Calculated properties

DD-RSH-CAM run on Sr4SnTe5 (space group I4/mmm, No. 139), -0.75% uniaxial strain along [001] finished: calculated direct gap Eg,dir = 1.220 eV
DFT-HSE06 run on BaPbC4N4S4 (space group C2, No. 5) finished: calculated direct gap Eg,dir = 3.967 eV
evGW0@PBEsol run on ZrTiO4 (space group C2), -1.5% biaxial strain in the (001) plane finished: calculated direct gap Eg,dir = 5.184 eV; vs experiment: unstrained ZrTiO4 (alloy, Pbcn): band gap = 3.65 eV (diffuse reflectance at room temperature)
evGW0@r2SCAN run on PbCdSe2 (space group R-3m, No. 166), +2% uniaxial strain along [0001] finished: calculated direct gap Eg,dir = 1.390 eV